Simulation summary

Heusler LuPd$_{2}$In (Fm-3m)
functional: DFT (LDA)
DOS within ~0.2 eV of E$_{F}$: 0.448 states/eV per atom
average Fermi velocity: 7.284 10⁵ m/s

scheelite-type SrMoO$_{4}$
functional: DFT (LDA)
calculated energy band gap: 3.82 eV

NbSiAs (P4/nmm), (001) in-plane biaxial strain of +2%
functional: DFT-r2SCAN
ρ$_{0λ}$ along c: 38.92 10⁻¹⁶ Ω m²
energy difference ΔE with respect to the unstrained lattice: 13.52 meV/atom
mean biaxial stress (tension positive): 6.421 GPa

antiperovskite Sc3InN (Pm-3m)
functional: PET-OMat-S (machine-learned potential)
remark: without LO-TO splitting
highest phonon wavenumber at q = 0 (without LO–TO splitting): 466 cm⁻¹

BN (F-43m), +3% uniaxial strain along [110]
functional: PET-OMat-S (machine-learned potential)
volume: 6.1 Å3/atom
experiment: unstrained BN (F-43m): volume 5.91 Å³/atom (diffraction)

alpha-Mg
functional: DFT-PBEsol
DOS within ~0.4 eV of E$_{F}$: 0.388 states/eV per atom
elastic tensor component C$_{13}$: 24.13 GPa
Γ-point frequency of the computational cell's topmost phonon branch: 255.7 cm⁻¹
experiment: C13 21.4 GPa (single crystal)

marcasite FeS$_{2}$ (Pnnm), +3% strain applied along the [001] axis
functional: PET-OMAD-S+D3(BJ) (machine-learned potential)
volume: 12.9 Å3/atom
experiment: unstrained FeS2 (Pnnm): volume 13.61 Å³/atom (diffraction)

Mg$_{2}$Sb (Fm-3m)
functional: DFT-r2SCAN
volume: 27.0 Å3/atom

Pd2Si (Fm-3m)
functional: DFT-PBEsol
density ρ: 8.837 g/cm³
mean distance to the closest neighbouring atom: 2.450 Å
cell parameter a: 5.658 Å
mean distance d$_{avg}$ of the 10 nearest atoms from the Pd site: 2.677 Å
experiment: Pd2Si (hexagonal, large cell, P-62m): density 9.46 g/cm³

ZrTiN (Pmn2$_{1}$)
functional: AM05+SOC
DOS within ~0.2 eV of E$_{F}$: 0.502 states/eV per atom

rutile SnO$_{2}$ (P4$_{2}$/mnm)
functional: rev-vdW-DF2
volume: 12.7 Å3/atom
experiment: volume 11.92 Å³/atom (diffraction)

ZnSe
functional: DFT (LDA)
volume: 21.4 Å3/atom
experiment: volume 22.76 Å³/atom (diffraction)